First-principles data

With PBEsol, we obtain for Hf$_{2}$TiO$_{5}$ (Cmc2$_{1}$) (2 GPa) (remark: doubtful: the cell's symmetry or starting geometry may have kept it from a lower structure) a volume per atom of 13.1 Å³ per atom.
Calculations on In$_{8}$NAs$_{4}$Sb$_{3}$ (R3m) with r²SCAN yield a volume per atom of 29.2 Å³ per atom.
With PET-MAD-S 1.6 (machine-learned potential), we obtain for Ba$_{3}$Sn$_{2}$GeF$_{18}$ (R32) a volume per atom of 17.3 Å³ per atom.
With EAM (force field), we obtain for FePt$_{4}$Ni$_{4}$ (I4/mmm) (ε_[100] = -2.4%, uniaxial) a volume per atom of 12.3 Å³ per atom.
With PBEsol, we obtain for Sc$_{4}$PSeS$_{2}$ (P2/m) a volume per atom of 18.0 Å³ per atom.
Calculations on Ag$_{2}$CdSiSe$_{4}$ (I-42m) with MS0 yield a volume per atom of 25.6 Å³ per atom.
With HSE06, we obtain for Y$_{3}$Lu$_{3}$Al$_{2}$N (Fmm2) a volume per atom of 23.7 Å³ per atom.
With HSE06, we obtain for Ca2NiPdO6 (R-3) (R-3 order with 0% unlike pairs) a volume per atom of 11.8 Å³ per atom.
Calculations on Ti3Pd5 (P4/mmm) (at 20 GPa) with HSE12s+SOC yield a volume per atom of 13.9 Å³ per atom.
Calculations on Al$_{3}$SiCP$_{2}$N (Pm) (ordered Pm structure with 46% unlike-atom pairs) with HSE06 yield a volume per atom of 14.5 Å³ per atom.
Calculations on ZrIr$_{2}$Pt (P4/mmm) with r²SCAN yield a volume per atom of 15.7 Å³ per atom.
With rev-vdW-DF2, we obtain for At2HLa (R3m) a volume per atom of 31.3 Å³ per atom.
With PET-OMat-S (machine-learned potential), we obtain for GdC$_{2}$ (C2/c) a volume per atom of 14.7 Å³ per atom.
With rev-vdW-DF2, we obtain for SnGeS2Se2 (Cm) (-1% biaxial strain in the (100) plane) a volume per atom of 22.8 Å³ per atom.
With PET-OMAD-S (machine-learned potential), we obtain for MgCdCu$_{3}$Al (P6$_{3}$mc) a volume per atom of 14.4 Å³ per atom.
Calculations on Ir7Cd (Fm-3m) with PBEsol yield a volume per atom of 14.5 Å³ per atom.
With HSE06, we obtain for YSc$_{2}$SiC (P4/mmm) a volume per atom of 18.8 Å³ per atom.
Calculations on rutile-type WO$_{2}$ with PET-MAD-S 1.6 (machine-learned potential) yield a volume per atom of 11.0 Å³ per atom. Measurements on WO2 (P21/c) find a volume of 11.09 Å³/atom (diffraction).
Calculations on Co5Ga6 (Immm) (+1% uniaxial strain along [100]) with r²SCAN yield a volume per atom of 12.3 Å³ per atom.
Calculations on TiFe$_{2}$Al (P4/mmm) with EAM (force field) yield a volume per atom of 13.9 Å³ per atom.
With vdW-DF, we obtain for NbRuFeIn (F-43m) (+1.5% biaxial strain in the (001) plane) a volume per atom of 16.4 Å³ per atom.
With r²SCAN, we obtain for TaPd$_{8}$ (I4/mmm) a volume per atom of 15.0 Å³ per atom.
With SevenNet-l3i5 (machine-learned potential), we obtain for ordered Cd$_{0.75}$Hg$_{0.25}$Se (Pmm2) a volume per atom of 30.2 Å³ per atom.
Calculations on Sc$_{2}$W$_{2}$BC$_{2}$ (P1) (+1.6% (001) biaxial strain) with SevenNet-l3i5 (machine-learned potential) yield a volume per atom of 13.8 Å³ per atom.